SevenNet-0 (machine-learned potential) predicts that L10 FeNi has a mean atomic volume of 11.3 Å3/atom. Measurements on it find a volume of 11.49 Å³/atom (diffraction).